Simulation summary

Formula	Space group	Case	observed	Theory	Volume [Å³ per atom]
Ag3PTe4	P-43m	-	-	PBEsol	29.6
CoCuIn	I4mm	at 8 GPa	-	BEEF-vdW	13.8
Sc4GeSe3	P2/c	-2% biaxial strain in the (001) plane	-	PET-MAD-S 1.6 (machine-learned potential)	20.2
CaSb	P6_3/mmc	+3% biaxial strain in the (0001) plane	-	HSE06	34.2
Ni3Pt5Si4	I-42m	I-42m order with 42% unlike pairs	-	PET-OMat-S (machine-learned potential)	14.6
WTiIr2O8	Cmm2	-	-	PET-OMat-S (machine-learned potential)	11.3
Tl2H4AsPO8	C2	-	-	PBEsol	13.4
CrBiO3	Pm-3m	-	CrBiO3 (C2/c): volume 11.77 Å³/atom (80 K, diffraction)	N12	11.1